Calculated properties

formula	space group	functional	atomic volume [A^3/atom]	measured
Y$_3$Ru$_2$Ni	P4/mmm, tetragonal	r2SCAN meta-GGA	19.4	-
Cd$_2$SSe	I-42d, tetragonal	r2SCAN meta-GGA	27.1	-
orthorhombic yttrium indium oxide	-	r²SCAN+D3(BJ)	12.8	YInO3 (P63cm): volume = 13.86 Å³/atom (diffraction)
BaBiLiSSe2	Cmcm	GGA-PBEsol	25.4	-
Ti$_5$Si	Cmmm, orthorhombic	PET-OMAD-S (machine-learned potential)	15.6	-
K$_2$CdSnS$_4$	I-42m, tetragonal	GGA-PBEsol	24.8	-
Nb	Fd-3m	HSE06 hybrid DFT	18.5	Nb (Im-3m): volume = 17.98 Å³/atom (diffraction)
HfZrSe3Te	C2/m	r²SCAN+D3(BJ)	27.2	-
YNi$_2$SiP	I4mm, tetragonal	GGA-PBEsol	14.0	-
FePtMn$_2$Ni$_4$	Amm2, orthorhombic	PET-OMat-S (machine-learned potential)	12.1	-
LaNiCuGa	R3m, rhombohedral	r²SCAN+rVV10	18.7	-
NbIr$_3$	P6$_3$/mmc, hexagonal	r2SCAN meta-GGA	14.8	NbIr3 (Pm-3m): volume = 14.72 Å³/atom (diffraction)
Cs$_3$RbAg$_2$PAs	Pm, monoclinic	GGA-PBEsol	33.5	-
PtSiS3	C2/m	r²SCAN+rVV10	20.8	-
Ca$_2$Ge$_3$O$_8$	C2/m, monoclinic	r2SCAN meta-GGA	11.6	-
MgBiO$_3$	R-3, rhombohedral	r²SCAN+D3(BJ)-ATM	13.4	-
B19 VPt	-	MEAM (force field)	14.0	VPt (P4/mmm): volume = 14.08 Å³/atom (diffraction)
hafnium trisulfide (HfS$_3$)	P2$_1$/m, monoclinic	HSE06+D3(BJ)	19.3	-
Au$_2$AsPO$_8$	C2, monoclinic	r²SCAN+D3(BJ)	14.1	-
In$_4$AsPSb$_2$	I-4, tetragonal	GAM	33.2	-
Cu$_3$AsS$_2$Se$_2$	Fmm2, orthorhombic	SOGGA	19.1	-
InAl$_2$PAs$_2$	C2/m, monoclinic	r2SCAN meta-GGA	19.0	-
BaScAgSe$_3$	P2$_1$/m, monoclinic	GGA-PBEsol	24.9	-
Ta$_2$RuCo$_2$Ni$_3$	Amm2, orthorhombic	SevenNet-l3i5 (machine-learned potential)	12.8	-
InBi2	P6/mmm	GGA-PBEsol	30.0	-
Li$_2$AlPt$_3$Pd$_6$	C2/m, monoclinic	r2SCAN meta-GGA	14.4	-
sodium iodate (NaIO$_3$)	Pnma, orthorhombic	r²SCAN+rVV10	14.3	volume = 14.94 Å³/atom (diffraction)
BaSr$_2$CaZr$_2$Ti$_2$O$_{12}$	R3m, rhombohedral	r2SCAN meta-GGA	13.3	-
Mo2Co3Rh3	Pm	MACE-MPA-0 (machine-learned potential)	13.1	-
Ba$_2$Se$_3$	P-1, triclinic	PET-OMat-S+D3(BJ) (machine-learned potential)	33.8	-
IrNiRhAl$_4$	Amm2, orthorhombic	MACE-MPA-0 (machine-learned potential)	14.6	-
Ga2SeS	Cm	PET-MAD-S 1.6+D3(BJ) (machine-learned potential)	22.9	-